First-principles data

rev-vdW-DF2 predicts that α-MoB2 (P6/mmm) has a compression modulus of 301 GPa. Experimentally, it has a bulk modulus of 317 GPa (powder, synchrotron XRD in a diamond anvil cell to 32.1 GPa).
MACE-MPA-0 (machine-learned potential) predicts that W2RuPt (#47) has a compression modulus of 306 GPa.
PET-OMat-S (machine-learned potential) predicts that Nb7Ge (#200) has a compression modulus of 163 GPa.
DFT (PBEsol) predicts that NbAuIn (#194) has a compression modulus of 156 GPa.
PET-OMat-S (machine-learned potential) gives Sc4SiS4 (#9) a compression modulus of 78 GPa.
PET-OMat-S (machine-learned potential) predicts that MgSnS2 (#47) has a compression modulus of 61 GPa.
PET-OMat-S (machine-learned potential) predicts that Ag4Sn (#166) has a compression modulus of 73 GPa.
SevenNet-0 (machine-learned potential) gives Rh3Mg2In (P4/mmm) a compression modulus of 140 GPa.
PET-OMat-S (machine-learned potential) predicts that Cs2InCrBr6 (#225) (remark: not the ground state) has a compression modulus of 16 GPa.
MACE-MPA-0 (machine-learned potential) predicts that GdRuGe2 (#11) has a compression modulus of 106 GPa.
DFT (PBEsol) gives Ta2NbMo3 (R-3m) a compression modulus of 235 GPa.
DFT (PBEsol) gives LaGdO3 (P2/c) a compression modulus of 133 GPa.
DFT (PBEsol) gives Mg4PdZn2 (#166) a compression modulus of 56 GPa.
MACE-MPA-0 (machine-learned potential) predicts that K2BiRuO6 (Fm-3m) (on the lattice of K2NbRuO6) has a compression modulus of 181 GPa.
SevenNet-0 (machine-learned potential) predicts that Ti3Ni3PtSb4 (#8) has a compression modulus of 101 GPa.
SevenNet-l3i5 (machine-learned potential) gives SrPtNi4 (P-6m2) a compression modulus of 126 GPa.
hybrid DFT (HSE06) gives La2PdNiSb2 (#187) a compression modulus of 86 GPa.
SevenNet-l3i5 (machine-learned potential) gives IrPt2Cu3 (#47) (on the lattice of CoPt2Cu3) a compression modulus of 295 GPa.
PET-OMAD-S (machine-learned potential) gives AuCuSnTe3 (#11) a compression modulus of 47 GPa.
DFT (PBEsol) predicts that BeHg2ZnTe4 (P-4m2) has a compression modulus of 48 GPa.
MACE-MPA-0+D3(BJ) (machine-learned potential) predicts that GeBiTe3 (#162) has a compression modulus of 33 GPa.
MACE-MPA-0 (machine-learned potential) gives WAu2 (#191) a compression modulus of 215 GPa.
DFT (PBEsol) gives Cr4Zn2CN (#164) a compression modulus of 192 GPa.
PET-MAD-S 1.6 (machine-learned potential) gives K2HfPoO6 (#225) a compression modulus of 158 GPa.